Formula & Symmetry & System & Functional & Remark & Result & measured \\
\hline
rock-salt germanium monosulfide & Fm-3m & - & DFT (PBE) & - & mean atomic volume 20.1 Å3/atom & GeS (Pnma): volume = 20.48 Å³/atom (diffraction) \\
Li4Mg(100) slab & C2/m & d_slab = 20.5 Å & DFT-LDA & - & N(E) within ~0.2 eV of E_F 0.508 states/eV per atom & - \\
B2PN & P-4m2 & S substituting for P, 12.5% S & BLYP & doubtful & net spin magnetic moment per cell 0.003 μB; maximum spin magnetic moment on a single atom 0.000 μB & - \\
6H-zinc sulfide(10-10) slab & P6_3mc & d_slab = 10.8 Å & revPBE+D3 & - & E_vac − E_CBM 3.69 eV & ZnS (cubic, F-43m): electron affinity = 3.9 eV (298 K) \\
Ge2HfTi(010) slab & Amm2 & d_slab = 3.8 Å & vdW-DF2 & doubtful: it includes the strain energy of another functional's geometry & surface energy per unit area 1.12 J m-2 & - \\
Al2Ga3N5 & I-4m2 & - & DFT (PBE) & - & theoretical largest gap near E_F 2.298 eV; theoretical HOMO-LUMO energy gap ΔE_HL 2.298 eV & Al0.4Ga0.6N (alloy, wurtzite, P63mc): band gap = 4.22 eV (film, 295 K, optical transmission) \\
Cd4Hg4SSe4Te3 & R3m & - & PBE+D3 & doubtful: it includes the strain energy of another functional's geometry & formation energy per atom -0.31 eV/atom & - \\
stishovite (SiO2) & P42/mnm & neutral O vacancy, 24-atom cell, O-rich & WC & doubtful: it includes the strain energy of another functional's geometry & formation enthalpy 6.53 eV & - \\
hcp iridium & - & neutral O interstitial defect, vs. pure elements, 36 atoms/cell & DFT (PBE) & - & formation enthalpy 2.98 eV & - \\
HfZr3O8 & Pmm2 & neutral O vacancy (site 6 of 6), 24-atom cell, from the pure elements & MACE-MPA-0 (machine-learned potential) & - & formation enthalpy 5.72 eV & - \\
TiSnSe4 & C2/m & - & DFT-LDA & - & mean atomic volume 23.1 Å3/atom & - \\
Br3CaClSr & R3m & - & rev-vdW-DF2 & - & hole conductivity effective mass (directional harmonic mean) 0.875 m_0 & - \\
AsIMg2(11-20) slab & P3m1 & d_slab = 8.2 Å & DFT (PBE) & - & IP 4.88 eV & - \\
c-boron nitride(110) slab & - & d_slab = 9.0 Å & revTPSS & - & IP 6.65 eV & - \\
MgNi2Ga & Fm-3m & - & DFT-LDA & - & N(E) within ~0.4 eV of E_F 0.573 states/eV per atom & - \\
BiO3Ru & R3c & neutral Ru-on-Bi antisite defect, cell size N_atoms = 30 & DFT (PBEsol) & - & N(E) within ~0.4 eV of E_F 0.573 states/eV per atom & - \\
GeHf2SiV2 & P4mm & - & DFT (PBEsol) & - & N(E) within ~0.4 eV of E_F 0.464 states/eV per atom & - \\
wurtzite aluminum arsenide & P6_3mc & Te dopant on an As site, substituted fraction x = 1/18 & r2SCAN+D3(BJ) & doubtful: it includes the strain energy of another functional's geometry & energy of substitution 1.59 eV & - \\
SiSn(010) slab & Amm2 & H-terminated 8.4 Å slab & DFT (PBEsol) & - & IP 4.58 eV & - \\
MoO6W & P4mm & - & PBE0 & - & theoretical largest gap near E_F 1.922 eV; theoretical HOMO-LUMO energy gap ΔE_HL 1.922 eV & - \\
anti-CdCl2-type cesium oxide & - & F dopant on an O site, doped with 14.3% fluorine and biaxially strained by +2% in the (0001) plane & DFT (PBEsol) & doubtful: the moment doesn't fit the electron count, so bands are partly filled on this k-mesh & net spin magnetic moment per cell 0.750 μB; maximum spin magnetic moment on a single atom 0.004 μB & - \\
orthorhombic palladium monosilicide & - & Sb dopant on a Si site, substituted fraction x = 1/16 & DFT (PBE) & - & unit-cell parameter a 5.697 angstrom; cell length b 3.479 angstrom; length of lattice vector c 6.225 angstrom; doped-site bond distance d_avg, averaged over the 8 nearest neighbours 2.743 angstrom; relative change in volume per atom 2.487 % & - \\
Ge3Si5 & Amm2 & - & DFT (PBEsol) & - & Debye temperature (elastic) 483.2 K & - \\
orthorhombic germanium selenide & - & neutral native Ge interstitial, 32-atom cell, Se-rich growth conditions & DFT-LDA & doubtful: it includes the strain energy of another functional's geometry & formation enthalpy 1.45 eV & - \\
Ge2SbSc3Se4Te4 & C222 & - & PET-OMat-S (machine-learned potential) & - & mean atomic volume 27.7 Å3/atom & - \\
In2Mg3O8Si & P1 & - & HSE06@PBE & - & theoretical largest gap near E_F 4.047 eV; theoretical HOMO-LUMO energy gap ΔE_HL 4.047 eV & - \\
antimony trisulfide & R-3m & two-dimensional (2D) nanosheet, 3-layer slab & DFT (PBE) & - & E_vac − E_CBM 5.14 eV & - \\
MoSe2Te2W & Cm & two-dimensional (2D) nanosheet, 2-layer slab & rev-vdW-DF2 & - & mean nearest-neighbor separation 2.604 angstrom; separation of the outermost nuclei along the surface normal 10.61 angstrom; mean layer spacing 6.871 angstrom & - \\
PdSb2 & C2/c & (001) surface, 6.0 Å film & DFT (PBEsol) & - & work function Φ 4.71 eV & - \\
PtTe2 & P-3m1 & (11-20) surface, 10.1 Å film & DFT (PBE) & - & work function Φ 4.87 eV & PtTe2 (1T, P-3m1): work function = 4.65 eV (single crystal, (001) face, ultraviolet photoelectron spectroscopy) \\
Ti2SiGe & P-6m2 & - & DFT (PBE) & - & average v_F 3.109 10⁵ m/s & - \\
Ge3S4Se4Sn & - & two-dimensional (2D) nanosheet & RPBE+D3 & - & formation energy per atom -0.18 eV/atom & - \\